Calculated properties

compound; space group; system; method; remark; result; expt.
SmAgAs2; P4/nmm; -; r2SCAN; 4f moments left out; net magnetization 0.00 μB per atom; -
Re6Co6Be; R-3m; -; r2SCAN; -; net magnetization 0.83 μB per atom; -
FeSbO4; P-421m; -; HSE06; -; "calculated E_g (direct) 3.53 eV; density 6.08 g/cc"; FeSbO4 (rutile, P42/mnm): density = 6 g/cm³ (powder)
aluminum metaborate (AlB3O6); P-31m; -; r²SCAN+rVV10; -; "modulus of elasticity in shear 71 GPa; Young's modulus 178 GPa"; -
ScWB4; Pmmm; -; r2SCAN; -; "modulus of elasticity in shear 206 GPa; Young's modulus 492 GPa"; -
BaBiO2Br; Cmcm; -; HSE06; -; net magnetization 0.00 μB per atom; -
CsCd4As3; R-3m; -; r2SCAN; -; calculated bandgap energy 0.00 eV; -
Gd2AlSi2; Immm; -; r2SCAN; the magnetic order is undecided; net magnetization 2.93 μB per atom; -
O3-type sodium chromium disulfide; -; -; PBE; -; "site magnetic moment (max.) 2.67 μ_B; magnetisation μ_0M 0.00 T; min(E_non-FM) − E_FM -5 meV per magnetic atom"; ordered moment = 2.48 μB (for Cr, powder neutron diffraction)
Mo3S4; P-1; -; r2SCAN; -; average volume per atom 16.3 Å^3/atom; Mo3S4 (R-3): volume = 18.99 Å³/atom (diffraction)
AcMg2FeH8; P-3m1; -; r2SCAN; -; average volume per atom 9.6 Å^3/atom; -
Ba3CuIrO6; C2/c; -; r2SCAN; -; net magnetization 0.00 μB per atom; -
half-Heusler ErAuSn; -; -; r²SCAN+rVV10; -; density 11.08 g/cc; -
rock-salt SrSe; Fm-3m; -; PBE; -; average volume per atom 31.2 Å^3/atom; volume = 30.23 Å³/atom (diffraction)
YPt2Ge2; Fmmm; spin-restricted; r2SCAN; -; "density 11.10 g/cc; E_coh per atom 5.54 eV/atom; N(E_F) 0.323 per eV per atom"; -
Ca2ScSbO6; R3; -; r²SCANh; -; net magnetization 0.00 μB per atom; -